Compound & Symmetry & Case & measured & Method & Remark & Result \\
\hline
SbTe & Fm-3m & started as R-3m & - & PBE+D3(BJ) & - & mass density 6.828 g/cm3; ⟨dNN⟩ 3.118 Å; cell parameter a 6.237 Å; smallest separation between any antimony atom and another atom 3.118 Å \\
CaSO4 & F-43m & - & CaSO4 (CaSO4 II (anhydrite), Cmcm): density 2.96 g/cm³ & GGA-PBEsol & - & mass density 1.492 g/cm3; ⟨dNN⟩ 1.598 Å; cell parameter a 8.463 Å; average Ca-site bond length (4 nearest neighbors) 2.183 Å \\
GeNbCSn & Pmm2 & - & - & GGA-PBE & - & mass density 5.916 g/cm3; ⟨dNN⟩ 2.239 Å; cell parameter a 3.554 Å; b 3.781 Å; lattice parameter c 6.188 Å; average Nb-site bond length (2 nearest neighbors) 2.054 Å \\
HfPtSi & F-43m & - & - & GGA-PBEsol & - & mass density 12.13 g/cm3; ⟨dNN⟩ 2.614 Å; cell parameter a 6.036 Å; average Hf-site bond length (4 nearest neighbors) 2.614 Å \\
Sb2TeSe & R-3m & - & - & GGA-PBEsol & - & mass density 6.849 g/cm3; ⟨dNN⟩ 2.995 Å; cell parameter a 4.527 Å; lattice parameter c 18.45 Å; average Sb-site bond length (6 nearest neighbors) 3.035 Å \\
tetragonal CGSe & P4/mmm & - & CuGaSe2 (chalcopyrite, I-42d): density 5.56 g/cm³ & DFT-LDA & - & mass density 6.973 g/cm3; ⟨dNN⟩ 2.567 Å; cell parameter a 3.675 Å; lattice parameter c 5.135 Å; smallest separation between any copper atom and another atom 2.567 Å \\
wurtzite indium monophosphide & - & - & InP (P63mc): a = 4.142, c = 6.801 Å (nanostructure, X-ray diffraction); InP (cubic -43m, F-43m): density 4787 kg/m³, or 4.787 g/cm³ & GGA-PBEsol & - & mass density 4.769 g/cm3; ⟨dNN⟩ 2.543 Å; cell parameter a 4.149 Å; lattice parameter c 6.809 Å; average P-site bond length (4 nearest neighbors) 2.545 Å \\
monoclinic AlGaInAs₃ & Cm & - & - & GGA-PBEsol & - & mass density 4.935 g/cm3; ⟨dNN⟩ 2.480 Å; cell parameter a 13.61 Å; b 4.105 Å; lattice parameter c 5.810 Å; angle β between the conventional lattice vectors a and c 115.2 degrees \\
tetragonal ZnPtMn₂ & P4/mmm & - & - & GGA-PBE & - & mass density 10.60 g/cm3; ⟨dNN⟩ 2.664 Å; cell parameter a 3.195 Å; lattice parameter c 5.683 Å; average Pt-site bond length (14 nearest neighbors) 2.849 Å \\
orthorhombic VPbH₈ & Amm2 & - & - & GGA-PBEsol & not the ground state & mass density 5.300 g/cm3; ⟨dNN⟩ 1.084 Å; cell parameter a 4.547 Å; b 3.631 Å; lattice parameter c 10.10 Å; mean first-shell distance ⟨R⟩ for the V site 2.046 Å \\
CrMoN2 & Pmm2 & - & - & GGA-PBEsol & - & mass density 8.188 g/cm3; ⟨dNN⟩ 2.076 Å; cell parameter a 2.707 Å; b 2.767 Å; lattice parameter c 4.763 Å; average Cr-site bond length (6 nearest neighbors) 2.065 Å \\
BaSrZr2O6 & P4/mmm & - & - & GGA-PBEsol & - & mass density 5.796 g/cm3; ⟨dNN⟩ 2.252 Å; cell parameter a 5.887 Å; lattice parameter c 4.161 Å; average Zr-site bond length (6 nearest neighbors) 2.081 Å \\
VZrCN & R3m & - & - & r2SCAN meta-GGA & - & mass density 6.555 g/cm3; ⟨dNN⟩ 2.162 Å; cell parameter a 3.120 Å; lattice parameter c 15.17 Å; average V-site bond length (6 nearest neighbors) 2.140 Å \\
orthorhombic MoZrN₂ & Pmma & - & - & GGA-PBEsol & - & mass density 8.230 g/cm3; ⟨dNN⟩ 2.203 Å \\
trigonal TiWS₃Te & P3m1 & - & - & rev-vdW-DF2 & - & mass density 6.269 g/cm3; ⟨dNN⟩ 2.479 Å; cell parameter a 3.291 Å; lattice parameter c 12.86 Å; average Ti-site bond length (6 nearest neighbors) 2.586 Å \\
tetragonal B₂Te₅ & I4/m & - & - & GGA-PBE & - & mass density 5.581 g/cm3; ⟨dNN⟩ 2.399 Å; cell parameter a 7.981 Å; lattice parameter c 6.162 Å; average B-site bond length (4 nearest neighbors) 2.289 Å \\